Computed values

[HSE03] Ti4IrNi3 (space group R-3m), -0.8% biaxial strain in the (0001) plane: calculated E_gap = 0.00 eV
[r²SCAN] Sr2Pt6Sn (space group C2/m), on the lattice of Sr2Ni6Sn: nearest-neighbor distance averaged over all atoms = 2.578 Å, mean radius of the first coordination shell around the platinum site = 2.662 Å
[HSE] Rb4HfS4 (space group I-42m), at 2 GPa: atomic volume = 36.9 Å³/atom
[TM] CsRbHgTe (space group P4222): formation energy from the elements = -0.77 eV per atom
[OFR2] CoPdNi5 (space group Imm2): net magnetic moment μ = 0.78 μB per atom
[MACE-MPA-0 (machine-learned potential)] Sc4SbTe3 (space group P2/c): formation energy from the elements = -1.10 eV per atom
[optB88-vdW] Mo2Pt2S5Te3 (space group P3m1) (remark: doubtful: it includes the strain energy of another functional's geometry): formation energy from the elements = -0.22 eV per atom
[r2SCAN+rVV10] AgSnGaF6 (space group P3), +0.75% biaxial strain in the (0001) plane: calculated min. direct gap = 4.163 eV
[rMGGAC] C18H10Cl2O2S2 (space group P-1), at 4 GPa: calculated E_gap = 1.42 eV [measured: C18H10Cl2O2S2 (P-1) at ambient pressure: optical gap 2.08 eV (295 K, optical spectroscopy)]
[TM] TaIrCuAl5 (space group P3m1): calculated E_gap = 0.00 eV
[GGA-PBEsol] Nb4W2CoNi (space group R-3m), -1% biaxial strain in the (0001) plane: net magnetic moment μ = 0.09 μB per atom
[r2SCAN+rVV10] Ga2S3 (digallium trisulfide) (space group R-3m), at 1.5 GPa: calculated E_gap = 0.32 eV [measured: Ga2S3 (Cc) at ambient pressure: band gap 3.4 eV]
[LAK] Al4As3Sb (space group R3m): atomic volume = 25.3 Å³/atom
[HSE06+D3(BJ)] C6HBr2N3O6 (space group C2): atomic volume = 14.3 Å³/atom [measured: volume 14.61 Å³/atom (296 K, diffraction)]
[BEEF-vdW] La2NiSb (space group Pnma): density of states within about 0.4 eV of the Fermi energy = 0.900 states/eV per atom
[EAM (force field)] TaTiW2 (space group Pm-3m): polycrystalline transverse sound velocity = 2.597 km s⁻¹, θ_D^el = 337.9 K